At the LDA level, an Y2Sb(100) slab in P4/nmm, no. 129 (8.8 Å thick layer) shows a calculated band gap of 0.00 eV. At the optB86b-vdW level, Y2Ga2ICl7 in P1 shows a calculated band gap of 2.33 eV. At the PBEsol+DMFT level, Ca2PdNiAs4 in Pm, no. 6 shows a calculated band gap of 0.00 eV. According to PBEsol, cubic BaSnO3 has a calculated band gap of 0.82 eV. As measured, it has a band gap of 2.95 eV (cubic perovskite, single crystal, optical transmission). According to HSE06, a HfZr2Ag(110) slab in P4/mmm, no. 123 (4.4 Å thick layer) has a calculated band gap of 0.00 eV. At the DD-PBE0 level, GaSbO4 in C2/m shows a calculated band gap of 3.99 eV. At the WC level, an Ag2InGaTe4(100) slab in I-42m, no. 121 (12.5 Å thick layer) shows a calculated band gap of 0.60 eV. Measurements on AgGa0.5In0.5Te2 (alloy, I-42d) find a band gap of 1.12 eV (film, 295 K, optical absorption edge). According to B1WC, AgCuAlGaSe4 in Pm, no. 6 has a calculated band gap of 1.12 eV. According to PBEsol+DMFT, the (11-20) surface of NbInS2 in P-6m2 (6.6 Å film) has a calculated band gap of 0.00 eV. At the HSEsol level, BaPt4Si4 in I4/m, no. 87 shows a calculated band gap of 0.00 eV. At the rMS-RPBEl level, the (11-20) surface of TaNiCu in P-6m2 (10.3 Å film) shows a calculated band gap of 0.00 eV. At the B3LYP level, Ge2Mg2S3Te in Cm shows a calculated band gap of 1.79 eV.